Computed values

Formula	Space group	Case	Method	Remark	Result	expt.
ZrNi4Ag	No. 216	+2.4% equibiaxial strain in (001), other strain components zero	PET-OMAD-S (machine-learned potential)	-	strain energy Es 17.21 meV atom⁻¹; average in-plane stress (tensile positive) 8.512 GPa	-
Ga4Bi3Sb	No. 215	-	PET-OMAD-S (machine-learned potential)	-	aggregate shear-wave velocity VS 1.635 km s⁻¹; elastic-constant Debye temperature TD 173.5 K	-
Zr3Sn	No. 194	-	CHGNet 0.3.0 (machine-learned potential)	-	mean atomic volume 22.4 Å³ per atom	Zr3Sn (Pm-3n): volume 22.31 Å³/atom (diffraction)
ScSbSe3	P21/m	-	HSEsol	-	theoretical E_gap 1.07 eV	-
lithium metathioborate (LiBS2)	No. 122	-	rMS-RPBEl	-	mean atomic volume 15.1 Å³ per atom	-
MoSi2C3	No. 186	-	DFT (LDA)	-	mean atomic volume 10.9 Å³ per atom	-
γ-gallium selenide	-	[1-100] axis strained uniaxially by -1%	DFT (LDA)	-	softest optical mode frequency at q = 0 (negative if unstable) 56.38 cm⁻¹	-
tricalcium aluminate (Ca3Al2O6)	No. 139	-	vdW-DF2	-	softest optical mode frequency at q = 0 (negative if unstable) 119.0 cm⁻¹	-
Ba5In	No. 123	-1.2% biaxial strain parallel to (100)	MACE-MPA-0 (machine-learned potential)	without LO-TO splitting	highest-frequency Γ mode without LO–TO splitting 86 cm⁻¹	-
Pt5Ga	No. 65	-	HSE12s	-	near-Fermi-level density of states (DOS, window half-width ≈ 0.2 eV) 0.590 states/eV per atom	-
HfPdCuSi2	I-4m2	-	MACE-MPA-0 (machine-learned potential)	-	softest optical mode frequency at q = 0 (negative if unstable) 80.52 cm⁻¹	-
MgCdZn4S6	No. 156	-	PET-OMAD-S (machine-learned potential)	without LO-TO splitting	highest-frequency Γ mode without LO–TO splitting 402 cm⁻¹	-
ScAuAg	No. 107	[110] axis strained uniaxially by -2%	hybrid DFT (HSE06)	without LO-TO splitting	highest-frequency Γ mode without LO–TO splitting 219 cm⁻¹	-
zinc metagermanate (ZnGeO3)	No. 38	+2.4% uniaxial deformation along [010], cell otherwise fixed	r2SCAN+D3(BJ)-ATM	-	theoretical E_gap 2.03 eV	-
NiCuAl	No. 63	-	PET-OMat-S (machine-learned potential)	without LO-TO splitting	highest-frequency Γ mode without LO–TO splitting 330 cm⁻¹	-
RbKSc2S4	No. 187	-	DFT (r2SCAN)	-	εs 13.0	-
Ca2MnO2Cl2	No. 139	-	r2SCAN+rVV10	-	near-Fermi-level density of states (DOS, window half-width ≈ 0.2 eV) 0.221 states/eV per atom; spin polarization around the Fermi energy -73.17 %; maximum atom-resolved spin moment 4.090 μ_B	-
ordered Cs0.5Na0.5H	No. 160	-	mBEEF	-	mean atomic volume 23.2 Å³ per atom	-
TaNi6Al	No. 123	-	DFT-PBEsol	-	ΔEf -0.46 eV per atom	-
NaAg3HfS4	No. 215	-	hybrid DFT (HSE06)	-	theoretical direct band gap 2.964 eV	-
ZrZnAl2	No. 123	-	r2SCAN+SOC	-	mean atomic volume 16.7 Å³ per atom	-
NaPbIrH6	No. 156	-	optB88-vdW	-	electron band mass 0.69 mₑ	-
Ru2NiAl3	No. 65	-	HISS+SOC	-	theoretical E_gap 0.00 eV	-
ordered Zn0.4Cd0.6Te	No. 119	-	DFT-PBEsol	-	electron band mass 0.07 mₑ	-